Simulation summary

When K2SrSnI6 (P21/m) is calculated with r²SCAN, the V/N is 56.6 A^3/atom.
When NaCoN (No. 63) is calculated with r²SCAN, the V/N is 13.3 A^3/atom.
When ZrOs2Si2 (No. 139) is calculated with r²SCAN, the theoretical E_gap is 0.00 eV.
We ran r²SCAN on ZrCrB4 (No. 65) and found that its crystal density is 5.70 g/cm3, its cohesive energy (E_coh) is 6.38 eV/atom and its D(E_F) is 0.218 per eV per atom.
We ran HSE06 on monoclinic beta-LiFeO2 and found that its E_g (HSE06) is 3.29 eV.
We ran r²SCAN+U+rVV10 on ordered MoI0.5Br0.5Cl2 (No. 38) and found that its net magnetization is 0.00 μ_B/atom.
When LaOs (P63/mmc) is calculated with r²SCAN+rVV10, the net magnetization is 0.00 μ_B/atom.
As measured, LaVOSe2 (C2/m) has a volume of 19.20 Å³/atom (293 K, diffraction). We ran r²SCAN on LaVOSe2 (No. 12) and found that its V/N is 19.4 A^3/atom.
When VI2 (No. 62) (transition: Curie) is calculated with r²SCAN+rVV10 fit to orders, mean field, the mean-field Curie temperature from energy mapping is 79 K.
We ran r²SCAN on Tm2Ir5B4 (No. 69) and found that its ΔH_f is -0.83 eV/atom.
We ran r²SCAN on Sc2Pt5In4 (No. 164) and found that its ΔH_f is -0.86 eV/atom.
As measured, NaAlO2 (Pna21) has a formation enthalpy of -1137.3 kJ/mol (298 K). We ran the RPA on formation and cohesion (on PBEsol's orbitals) on NaAlO2 (P41212) and found that its RPA formation energy is -2.83 eV/atom and its atomisation energy per atom within the random phase approximation (RPA) is 5.09 eV/atom.
When CrVTeBr3 (No. 26) is calculated with r²SCAN+U+rVV10, the μ_0M is 0.45 T and the energetic preference for ferromagnetism over the lowest-lying alternative ordering is 17 meV per magnetic atom.
When MnZr3N4 (Pm-3m) is calculated with r²SCAN, the theoretical E_gap is 0.00 eV.
We ran r²SCAN+rVV10 on Lu2NBr2 (No. 164) and found that its net magnetization is 0.00 μ_B/atom.
We ran r²SCAN on Ho5Tl3 (No. 12) and found that its crystal density is 10.51 g/cm3, its energy above the convex hull of competing phases is 5 meV atom⁻¹ and its D(E_F) is 0.83 per eV per atom.